Zn4S3Te [Cm] / GGA-PBEsol / conduction-band effective mass: 0.15 m0
GeNi2Pd2Si3 [Pm], biaxial ε∥ = +0.75%, (010) plane / DFT-LDA / mean density of states in a window of roughly ±0.2 eV centred on EF: 0.258 states/eV per atom / elastic strain energy: 0.973 meV per atom / average in-plane stress (σxx + σyy)/2 (tensile > 0): 1.229 GPa
cubic perovskite O3SnSr / MACE-MPA-0 (machine-learned potential) / bulk modulus K: 140 GPa
Ru2CoNiSi8 [R-3m] / SevenNet-0 (machine-learned potential) (remark: without LO-TO splitting) / highest optical phonon frequency at Γ: 318 cm⁻¹
Br3CsCu [P63/mmc] / MACE-MPA-0 (machine-learned potential) / average volume per atom: 33 Å³/atom [measured: Br3CsCu (C2221): volume 30.98 Å³/atom (diffraction)]
AsLi2NbO6 [R3], +3% strain applied along the [0001] axis / GGA-PBEsol / elastic strain energy: 2.652 meV per atom / uniaxial stress (tension positive): 3.174 GPa
Al3AsP2 [P3m1], biaxial ε∥ = -3.6%, (0001) plane / PET-OMAD-S (machine-learned potential) / average volume per atom: 20 Å³/atom
CHf3N2 [C2/m] / r²SCAN / average volume per atom: 12 Å³/atom
Mo6TaTi [P4/mmm] / GGA-PBE / mean density of states in a window of roughly ±0.2 eV centred on EF: 0.584 states/eV per atom
Al5As2GaN4 [P3m1] / GGA-PBE / average volume per atom: 14 Å³/atom
AlC6Ta8Ti [P-6m2] / GGA-PBEsol / magnetic moment: 0.0 μB/atom
S4SnZr [P3m1], applied [1-100]–[0001] shear of +3% / DFT-LDA / elastic strain energy: 0.522 meV per atom / τ: 0.251 GPa
σ-Ni2P2O7 [P21/c], +2% biaxial strain in the (001) plane / PBE+U (remark: not the ground state) / magnetic moment: 0.4 μB/atom
CuInO4Sc2 [P-6m2] / r²SCAN / average volume per atom: 14 Å³/atom
K8S3Se [Pm-3m] / GGA-PBE / ρ_calc: 1.891 g/cm3 / average nearest-neighbour interatomic distance: 3.255 Å / a-axis lattice constant: 7.538 Å / average distance from the K site to its 10 nearest neighbors: 3.567 Å
moissanite-6H (CSi), starting from P63mc structure 1 / PET-OMAD-S (machine-learned potential) / average volume per atom: 10 Å³/atom [measured: volume 10.36 Å³/atom (6-layer polytype, diffraction)]